DFT results

formula  symmetry  system  theory  remark  result  experiment
PbSnSeTe  R3m  -  PET-MAD-S 1.6 (machine-learned potential)  -  atomic volume 31 Å³ per atom  -
Ag2CdGeSe3Te  Cm, No. 8  +1.6% biaxial strain in the (010) plane  vdW-DF2  doubtful: the gap is so narrow that the bands may be crossed or inverted  computed smallest valence-to-conduction band gap at the same k-point 0.222 eV  -
Al5P4Sb  R3m  -0.5% biaxial strain in the (0001) plane  AM05  -  density of states within about 0.2 eV of the Fermi energy 0.049 states/eV per atom  -
C2HfW2  R-3m, No. 166  -  rVV10  doubtful: it includes the strain energy of another functional's geometry  formation enthalpy -0.3 eV/atom  -
AgCs2I  R3m, No. 160  -  hybrid DFT (HSE06)  -  atomic volume 60 Å³ per atom  -
La4O8Pd3  I4/mmm, No. 139  +1.6% biaxial strain in the (001) plane  MACE-MPA-0 (machine-learned potential)  -  strain energy Es 8.497 meV/atom; direction-averaged in-plane stress σip (positive for tension) 5.593 GPa  -
HfIn3Ti2  P-3m1, No. 164  -  rev-vdW-DF2  doubtful: it includes the strain energy of another functional's geometry  formation enthalpy 0.0 eV/atom  -
Al2At3  I4_1/amd, No. 141  -  DFT-PBEsol  without LO-TO splitting  highest-frequency Γ mode without LO–TO splitting 141 cm⁻¹  -
MnO4W  P-1, No. 2  -  MACE-MPA-0 (machine-learned potential)  not the ground state  atomic volume 12 Å³ per atom  MnO4W (P2/c): volume 11.50 Å³/atom (diffraction)
Cu2KNaSeTe  C2/m, No. 12  -  r2SCAN+D3(BJ)  -  formation enthalpy -0.7 eV/atom  -
AgAu3Mg2Y2  I4mm, No. 107  -  vdW-DF  -  formation enthalpy -0.6 eV/atom  -
HgMgO2  R-3m, No. 166  +2% uniaxial strain along [1-100]  HSE06+BSE  -  binding energy of the lowest zero-momentum exciton 0.639 eV; n at 589 nm including e–h interaction 2.393  -
CN3V2W2  Pmm2, No. 25  -  HSE03  -  atomic volume 9 Å³ per atom  -
BiSbSeTe2  P2/m  +0.75% uniaxial strain along [010]  r2SCAN+D3(BJ)  -  lowest optical phonon frequency at Γ (imaginary shown as negative) 39.93 cm⁻¹  -
GeO8Ti3  C222, No. 21  -  LAK  doubtful: it includes the strain energy of another functional's geometry  TiO2–GeO2 mixing energy (I41/amd endmembers as reference) 7.274 meV/atom  -
α-B  R-3m  +2.25% uniaxial strain along [11-20]  DFT (r2SCAN)  -  lowest optical phonon frequency at Γ (imaginary shown as negative) 485.5 cm⁻¹; mean electronic dielectric constant ε∞ 9.018; directionally averaged long-wavelength refractive index 3.003  unstrained B (beta-rhombohedral, R-3m): electronic permittivity 8.4 (polycrystal, short-wavelength side of the 21 um absorption band); unstrained B (phase not stated): refractive index 3.27 (at 650 nm)
GaLa3Zn2  P4/mmm, No. 123  -1.5% biaxial strain in the (100) plane  DFT (r2SCAN)  -  lowest optical phonon frequency at Γ (imaginary shown as negative) 58.19 cm⁻¹  -
La2O3  R-3c, No. 167  -  HSE06+BSE  -  n at 589 nm including e–h interaction 2.144  La2O3 (P-3m1): refractive index 1.89 (at 2000 nm)
wurtzite MgTe  P63mc  -  PET-MAD-S 1.6+D3(BJ) (machine-learned potential)  -  atomic volume 33 Å³ per atom  volume 33.00 Å³/atom (diffraction)
Al2CoPt  Pmc2_1, No. 26  on the lattice of CoCuAl2  DFT (r2SCAN)  -  density of states within about 0.2 eV of the Fermi energy 0.231 states/eV per atom; electron spin polarization in an energy window around EF 22.62 %; maximum atom-resolved spin moment 1.285 Bohr magnetons  -
PdNi2Tl  P4/mmm  -  BLYP  -  density of states within about 0.2 eV of the Fermi energy 1.123 states/eV per atom; average vF 2.116 10⁵ m/s; electron spin polarization in an energy window around EF -58.44 %; maximum atom-resolved spin moment 0.338 Bohr magnetons  -
AgBaNaSe4V  I-4, No. 82  -  hybrid DFT (HSE06)  -  atomic volume 28 Å³ per atom  -
Cu3Mo3Pt2  P-4m2, No. 115  -  DFT-PBEsol  -  lowest optical phonon frequency at Γ (imaginary shown as negative) 96.70 cm⁻¹; ρph(300 K) in the ab plane 25.12 uOhm cm; ρph(300 K) along c 73.45 uOhm cm; electron-phonon coupling constant λ 0.386; average distance an electron travels between collisions at 300 K 5.068 nm  -
CsS2Y  P6_3/mmc, No. 194  -  DFT-PBEsol  -  formation enthalpy -1.9 eV/atom  -
C3Ge5  R3m, No. 160  -  MACE-MPA-0 (machine-learned potential)  -  B0 69 GPa  -
3R-MoSe2  R3m, No. 160  -1.2% biaxial strain in the (0001) plane  r2SCAN+rVV10  -  computed smallest valence-to-conduction band gap at the same k-point 1.679 eV  unstrained MoSe2 (P63/mmc): smallest direct gap 1.47 eV (single crystal, optical absorption)
Ni2Pt7  P-31m, No. 162  -  HSEsol  -  atomic volume 14 Å³ per atom  -
HfAu  P4/nmm  -  HISS  -  atomic volume 19 Å³ per atom  -
AlInSe2  C2/c, No. 15  -  PET-MAD-S 1.6 (machine-learned potential)  -  formation enthalpy -0.8 eV/atom  -
InN6ScW2  Pm, No. 6  -2% biaxial strain in the (100) plane  DFT-PBEsol  -  computed electronic band gap 1.3 eV  -
Ca4IrLa4Ru  I4/mmm, No. 139  +0.5% biaxial strain in the (001) plane  PET-OMat-S (machine-learned potential)  without LO-TO splitting  highest-frequency Γ mode without LO–TO splitting 216 cm⁻¹  -
InY3Zn2  P4/mmm, No. 123  -  DFT (r2SCAN)  -  formation enthalpy -0.5 eV/atom  -